Computed values

W2MoReS8 (Imm2, #44), -2.4% uniaxial strain along [100]
functional: PBE+D3(BJ)
mean atomic volume: 17.0 Å3/atom

wurtzite aluminium antimonide
functional: DFT-PBE
mean atomic volume: 30.0 Å3/atom
expt.: AlSb (F-43m): volume = 28.86 Å³/atom (diffraction)

InGa3B2Sb6 (P3m1, #156)
functional: DFT-PBEsol
mean atomic volume: 25.7 Å3/atom

2H-tungsten(IV) selenide
functional: GFN1-xTB (tight binding)
mean atomic volume: 18.9 Å3/atom
expt.: volume = 20.26 Å³/atom (diffraction)

zinc-blende cadmium(II) selenide (F-43m, #216)
functional: DFT (LDA)
mean atomic volume: 27.3 Å3/atom
expt.: CdSe (P63mc): volume = 28.05 Å³/atom (diffraction)

InGaAs2 (Cm, #8), +1.6% uniaxial strain along [010]
functional: DFT-PBEsol
mean atomic volume: 25.5 Å3/atom

Cu3Se2Te (P3m1), +2% biaxial strain in the (0001) plane
functional: PET-OMAD-S (machine-learned potential)
mean atomic volume: 20.9 Å3/atom

NbVC (P3m1, #156), +4.5% biaxial strain in the (11-20) plane
functional: vdW-DF-cx
mean atomic volume: 13.2 Å3/atom

hexagonal molybdenum monophosphide
functional: SCAN
mean atomic volume: 14.3 Å3/atom
expt.: volume = 14.35 Å³/atom (diffraction)

La8N4S3Se3 (Pm), -1.5% biaxial strain in the (001) plane
functional: CHGNet 0.3.0 (machine-learned potential)
mean atomic volume: 25.5 Å3/atom

MnIn2O4 (Fd-3m), +0.75% biaxial strain in the (001) plane
functional: PET-OMat-S (machine-learned potential)
mean atomic volume: 13.9 Å3/atom

Sc2AlGa3P6 (Cm, #8), at 1.5 GPa
functional: DFT-r2SCAN
mean atomic volume: 18.2 Å3/atom

RbKCa2F6 (Fm-3m, #225), +2% uniaxial strain along [001]
functional: DFT-PBE
mean atomic volume: 18.4 Å3/atom

Cd3Zn3S5Se (Cm, #8)
functional: DFT (LDA)
mean atomic volume: 21.9 Å3/atom

SrCaIr3O8 (R3m, #160)
functional: DFT-PBEsol
mean atomic volume: 13.4 Å3/atom

TaNb2Ru9 (Cmmm, #65), +1.6% biaxial strain in the (100) plane
functional: DFT-r2SCAN
mean atomic volume: 14.9 Å3/atom

InTaN2F2 (P-4m2)
functional: SevenNet-0 (machine-learned potential)
mean atomic volume: 11.7 Å3/atom

WVSeTe3 (P3m1), +1.2% biaxial strain in the (0001) plane
functional: rev-vdW-DF2
mean atomic volume: 24.4 Å3/atom

CoNi4Cu5 (P-6m2), -1.5% biaxial strain in the (0001) plane
functional: PET-OMat-S (machine-learned potential)
mean atomic volume: 11.0 Å3/atom

CaCu5-type YCu5 (P6/mmm), -1% biaxial strain in the (0001) plane
functional: DFT-PBEsol
mean atomic volume: 14.2 Å3/atom
expt.: unstrained YCu5 (P6/mmm): volume = 14.81 Å³/atom (diffraction)

In3GaAlN5 (Cm, #8)
functional: DFT-PBEsol
mean atomic volume: 11.7 Å3/atom

SiCO4 (Cmmm, #65), at 5 GPa
functional: DFT (LDA)
mean atomic volume: 6.8 Å3/atom

MoPt (P4/mmm, #123)
functional: DFT-PBEsol
mean atomic volume: 14.9 Å3/atom

Sc2GaAl3N6 (Cm, #8), +1% uniaxial strain along [001]
functional: SevenNet-l3i5 (machine-learned potential)
mean atomic volume: 12.1 Å3/atom

SiZrSnS6 (P3m1)
functional: DFT-PBE
mean atomic volume: 20.3 Å3/atom

Co2AgCu (P2/m, #10), +1.5% biaxial strain in the (001) plane
functional: PET-OMat-S (machine-learned potential)
mean atomic volume: 13.2 Å3/atom

W2Mo2SSe7 (Pm, #6), +3% biaxial strain in the (001) plane
functional: r²SCAN+D3(BJ)
mean atomic volume: 21.2 Å3/atom

LaBiSc2O6 (P3m1, #156), at 2.5 GPa
functional: PET-OMAD-S (machine-learned potential)
mean atomic volume: 13.2 Å3/atom

CoNi (P2/m, #10)
functional: PET-OMat-S (machine-learned potential)
mean atomic volume: 10.8 Å3/atom

cubic perovskite sodium metatantalate, at 8 GPa
functional: DFT-PBE
mean atomic volume: 12.1 Å3/atom
expt.: NaTaO3 (Pm-3m) at ambient pressure: volume = 12.15 Å³/atom (diffraction)

KAgBr2 (P-3m1)
functional: PET-MAD-S 1.6 (machine-learned potential)
mean atomic volume: 29.3 Å3/atom

SrSnS3 (R3m), at 2 GPa
functional: DFT-PBE
mean atomic volume: 23.7 Å3/atom